First-principles data

MnBr2 (manganese(II) bromide) in P-3m1, No. 164
functional: DFT-PBE
calculated minimum direct energy gap: 2.05 eV
expt.: MnBr2 (P-3m1): band gap 5.1 eV (film, 2 layers, 1.7 K, scanning tunnelling spectroscopy)

epsilon-iron monosilicide in P2_13, No. 198
functional: AM05
ΔHf: -0.68 eV/atom
expt.: formation enthalpy -19 kcal/mol, or -0.412 eV/atom (298 K)

Th3P4-type La3Se4
functional: SCAN
ΔHf: -2.26 eV/atom
expt.: formation enthalpy -1340 kJ/mol (298 K)

Ir3Ge7-type molybdenum antimonide
functional: LAK
cell parameter a: 9.766 Å
expt.: a = 9.559 Å (cubic Ir3Ge7-type, single crystal, X-ray diffraction)

chalcopyrite zinc tin arsenide
functional: DFT-r2SCAN
cell parameter a: 5.866 Å
c lattice constant: 11.767 Å
expt.: a = 5.851, c = 11.704 Å (chalcopyrite, 298 K)

CsCl-type thallium bromide, geometry optimized at the r²SCAN+rVV10 level
functional: PBE0
calculated minimum direct energy gap: 3.09 eV
expt.: smallest direct gap 3.02 eV (CsCl structure, 4.2 K, X6+ to X6-)

ZrSiO4 (zirconium silicate) in I4_1/amd, No. 141
functional: BLYP
V/N: 11.4 Å^3/atom
expt.: volume 10.90 Å³/atom (diffraction)

Au2 Y1 in I4/mmm, No. 139, structure relaxed at the r²SCAN level
functional: RPA
cohesive energy: 4.50 eV/atom